Calculated properties

Compound & Symmetry & System & Functional & Remark & Calculated smallest direct gap [eV] & experimental value \\
\hline
BeZn$_{3}$O$_{4}$ & I-42m & - & HSE06@PBE & - & 3.429 & - \\
MoSSe & P6$_{3}$mc & +1.6% uniaxial strain along [1-100], other dimensions held & HSE06@PBE & - & 2.111 & - \\
OsPb & P2$_{1}$3 & - & HSE06 & doubtful: the step to a band edge, which was taken from another method's bands, may not hold here & 0.458 & - \\
GaAl3O6 & Pm & - & HSE06@PBE & - & 4.839 & GaAl3O6 (alloy, R-3c): band gap = 7.88 eV (film, XPS energy-loss onset) \\
InGa$_{3}$Al$_{2}$P$_{6}$ & Pm & +0.5% uniaxial strain along [010] & PBE & - & 1.536 & - \\
Cs$_{2}$AgTaS$_{4}$ & Fddd & - & HSE06@PBE & - & 3.831 & - \\
ordered Al$_{0.5}$Ga$_{1.5}$O$_{3}$ & R3 & -2% biaxial strain in the (0001) plane & HSE06@PBE & - & 5.123 & Al0.5Ga1.5O3 (alloy, monoclinic beta, C2/m): band gap = 5.15 eV (film, XPS energy loss onset) \\
W$_{3}$S$_{5}$Se & - & two-dimensional crystal, +1.5% uniaxial strain along a shortest lattice vector & PBE & - & 1.684 & - \\
PbSe & Cmcm & +2.4% uniaxial strain along [100] & GW (G0W0 from PBE) & - & 1.163 & unstrained PbSe (rocksalt, Fm-3m): smallest direct gap = 0.29 eV (300 K) \\
CaSrHf$_{2}$O$_{6}$ & P4/mmm & - & PBEsol & - & 3.708 & - \\
Al$_{2}$O$_{3}$ & R3m & - & PBE & - & 4.083 & Al2O3 (hR10, R-3c): band gap = 8.7 eV (ceramic, >99% purity) \\
ordered InSe$_{0.25}$S$_{0.75}$ & P-3m1 & +2% biaxial strain in the (0001) plane & PBE+D3(BJ) & - & 0.332 & - \\
Ti3SiC4 & P-43m & - & PBEsol & - & 0.678 & - \\
AlN & F-43m & - & PBE+D3(BJ) & - & 4.119 & AlN (F-43m): smallest direct gap = 5.93 eV (film, spectroscopic ellipsometry) \\
InPS$_{4}$ & I-4 & at 2 GPa & PBEsol+D3(BJ) & - & 2.328 & InPS4 (I-4) at ambient pressure: band gap = 3.44 eV \\
HfGeSi$_{2}$O$_{8}$ & Imm2 & -1% biaxial strain in the (001) plane & PBEsol & - & 2.708 & - \\